DFT results

Compound & Space group & Case & Method & Remark & ω$_{max}$(Γ) [1/cm] & experiment \\
\hline
In$_{2}$GaAlSb$_{4}$ & Amm2 & - & PBEsol & without LO-TO splitting & 298 & - \\
Zn$_{3}$Mg$_{3}$S$_{2}$Te$_{4}$ & No. 156 & keeping the Cd$_{3}$Zn$_{3}$S$_{2}$Te$_{4}$ lattice & r2SCAN & without LO-TO splitting & 362 & - \\
NiSi$_{2}$ & No. 58 & - & PBEsol & without LO-TO splitting & 427 & - \\
Al$_{3}$RhY$_{3}$Ge$_{2}$ & No. 189 & - & PET-OMat-S (machine-learned potential) & without LO-TO splitting & 323 & - \\
AlCo$_{7}$ & No. 225 & uniaxial [001] strain of -0.75% & PBEsol & without LO-TO splitting & 389 & - \\
orthorhombic PtGe & - & - & HSE06 & without LO-TO splitting & 259 & - \\
TiCs$_{2}$Se$_{3}$ & No. 63 & - & PBEsol & without LO-TO splitting & 352 & - \\
Ni$_{8}$Nb & No. 139 & - & PBEsol & without LO-TO splitting & 286 & - \\
inverse perovskite InLa$_{3}$O & - & - & MACE-MPA-0 (machine-learned potential) & without LO-TO splitting & 243 & - \\
hexagonal WC & - & uniaxial [0001] strain of +2.4% & r2SCAN & without LO-TO splitting & 596 & - \\
Zn$_{3}$CdS$_{3}$Se & No. 160 & - & PET-MAD-S 1.6 (machine-learned potential) & without LO-TO splitting & 332 & - \\
Ti2WMoS2Se6 & Pmm2 & -2% biaxial strain in the (010) plane & r2SCAN+D3(BJ) & without LO-TO splitting & 399 & - \\
HfSiS4 & I41/amd & - & r2SCAN & without LO-TO splitting & 586 & - \\
Bi$_{4}$YLa$_{3}$ & No. 65 & [100], [001] shear strain component = +2.25% & HSE06 & without LO-TO splitting & 151 & - \\
Sc$_{2}$S$_{3}$ & No. 15 & - & r2SCAN & without LO-TO splitting & 361 & - \\
KHTe & No. 11 & - & r2SCAN & without LO-TO splitting & 2094 & - \\
HfO$_{2}$ & No. 31 & [100], [010] shear strain component = +1.12% & r2SCAN & without LO-TO splitting & 691 & unstrained HfO2 (P21/c): highest zone-centre phonon = 773 cm⁻¹ (Raman scattering) \\
Cu$_{2}$SrSiS$_{3}$Se & No. 1 & (001) in-plane biaxial strain of +1.6%, no out-of-plane cell relaxation & r2SCAN & without LO-TO splitting & 500 & - \\
ThK$_{2}$GeSeS$_{3}$ & No. 6 & keeping the K$_{2}$ThSnSeS$_{3}$ lattice & r2SCAN & without LO-TO splitting & 282 & - \\
KInSe & Cmcm & on the lattice of KAuSe & HSE06 & without LO-TO splitting & 218 & - \\
L12 Ni$_{3}$Mn & No. 221 & - & r2SCAN & without LO-TO splitting & 299 & - \\
FeCd2Ag & P4/mmm & +1% biaxial strain in the (001) plane & r2SCAN & doubtful: the differences between the cells may be largely numerical noise or rounding; without LO-TO splitting & 189 & - \\
ordered Si$_{0.5}$Ge$_{0.5}$ & No. 186 & - & PBEsol & without LO-TO splitting & 408 & Si0.5Ge0.5 (diamond-type random alloy, Fd-3m): highest zone-centre phonon = 490 cm⁻¹ (film, 300 K, Raman scattering) \\
AgLaO$_{3}$ & No. 40 & keeping the LaCuO$_{3}$ lattice & PBEsol & without LO-TO splitting & 671 & - \\
ε-InSe & P-6m2 & -3% uniaxial strain along [0001] & rev-vdW-DF2 & without LO-TO splitting & 217 & unstrained InSe (P-6m2): highest zone-centre phonon = 226 cm⁻¹ (Raman scattering) \\
CrV$_{3}$Zr$_{4}$Ge$_{4}$ & No. 12 & under an applied pressure of 5 GPa & r2SCAN & without LO-TO splitting & 324 & - \\
GeSc$_{2}$Se$_{4}$ & No. 160 & - & rVV10 & without LO-TO splitting & 273 & - \\
AlInMgTe$_{4}$ & No. 82 & - & PBEsol & without LO-TO splitting & 312 & - \\
Mn$_{3}$Si & No. 194 & - & PBEsol & not the ground state; without LO-TO splitting & 385 & - \\
ZrTiS$_{3}$Se & No. 8 & - & r2SCAN+D3(BJ) & without LO-TO splitting & 343 & - \\
AgAu$_{4}$Sr & No. 216 & - & PET-MAD-S 1.6 (machine-learned potential) & without LO-TO splitting & 191 & - \\
C & Fd-3m & -2.4% uniaxial strain along [111] & PBEsol & without LO-TO splitting & 1378 & unstrained C (diamond, Fd-3m): highest zone-centre phonon = 1332 cm⁻¹ (single crystal, T2g, Raman) \\